DFT results

GGA-PBEsol run on PbCd2S3 [#44] finished: wavenumber of the lowest-lying optical phonon at the Brillouin zone centre (negative if imaginary) = 26.45 cm-1, average high-frequency dielectric constant = 6.580, directionally averaged long-wavelength refractive index = 2.565
GW (G0W0@r²SCAN) run on SrZrF6 [Fm-3m] finished: calculated band gap Eg = 10.91 eV
r²SCAN run on MgCdZn2Se4 [#25] (remark: without LO-TO splitting) finished: highest optical phonon frequency at Γ = 323 cm-1
GGA-PBEsol run on YSc3Ga2N6 [#10] (remark: without LO-TO splitting) finished: highest optical phonon frequency at Γ = 667 cm-1
MACE-MPA-0 (machine-learned potential) run on CaYSe2 [#123] finished: elastic constant C44 = 28.54 GPa, ν_VRH = 0.240, longitudinal sound velocity vl (polycrystalline) = 4.877 km/s, isotropic aggregate VS = 2.851 km/s, Debye temperature (elastic) = 322.3 K
r²SCAN run on GaAl2B2As5 [#160] finished: crystallographic density Dx = 4.496 g/cm³, mean nearest-neighbor separation = 2.233 angstrom, a-axis lattice constant = 3.763 angstrom, c lattice constant = 46.98 angstrom, average distance from the Ga site to its 4 nearest neighbors = 2.389 angstrom
revPBE0 run on In2Al3P5 [#119], lattice parameters set to In2Al3As5 values finished: calculated Eg (direct) = 2.785 eV
HSE06 run on Na2InBiIBr5 [#1] finished: calculated band gap Eg = 2.47 eV
r²SCAN run on 10H-ZnS (remark: without LO-TO splitting) finished: highest optical phonon frequency at Γ = 342 cm-1 [measured: ZnS (F-43m): highest zone-centre phonon 277 cm⁻¹ (Raman scattering at room temperature)]
GGA-PBEsol run on Na2TlInBr4 [#10], uniaxially strained by +3% along [100] finished: energy difference ΔE with respect to the unstrained lattice = 1.289 meV per atom, axial stress under uniaxial loading (tensile positive) = 0.461 GPa
LDA run on H [#194], at 4 gigapascals (remark: without LO-TO splitting) finished: highest optical phonon frequency at Γ = 4181 cm-1
PET-OMAD-S (machine-learned potential) run on Ga4N2AsSb [#25] finished: wavenumber of the lowest-lying optical phonon at the Brillouin zone centre (negative if imaginary) = -42.52 cm-1
HSE06 run on Mo2CrMn3 [#166] finished: atomic volume = 12.1 Å^3/atom
GGA-PBEsol run on RbIO3 [#160] finished: low-frequency dielectric constant = 8.6
MACE-MPA-0 (machine-learned potential) run on LiHfPtIn [#216] finished: wavenumber of the lowest-lying optical phonon at the Brillouin zone centre (negative if imaginary) = 131.0 cm-1
HSE06 run on GdIr2Ga2 [#139] finished: wavenumber of the lowest-lying optical phonon at the Brillouin zone centre (negative if imaginary) = 79.84 cm-1
HSE06 run on chalcopyrite MgGeP2, sheared by +0.75% between the [100] and [001] axes finished: calculated band gap Eg = 2.10 eV [measured: unstrained MgGeP2 (sphalerite, F-43m): band gap 2.0 eV]
HSE06 run on CsRbOsO4 [I-4] finished: calculated band gap Eg = 2.64 eV
PET-OMat-S+D3(BJ) (machine-learned potential) run on Mg2Bi3As [#5] (remark: doubtful: it relaxed to a cell whose proportions differ from the given one's by over 8%) finished: wavenumber of the lowest-lying optical phonon at the Brillouin zone centre (negative if imaginary) = -29.69 cm-1
TM run on Hf4AlN2Te [#187] finished: E_form = -1.10 eV/atom
GW (G0W0@r²SCAN) run on Al4Se3S3 [Cm], -1% uniaxial strain along [001] finished: calculated band gap Eg = 2.64 eV
SCAN+rVV10 run on CaGaN [#131] finished: density of states N(E) averaged over approximately EF ± 0.2 eV = 0.318 states/eV per atom
HSE06 run on Cu2CdSnSSe3 [#8] finished: calculated band gap Eg = 0.82 eV
MS1 run on KScS2 [#166] finished: E_form = -1.93 eV/atom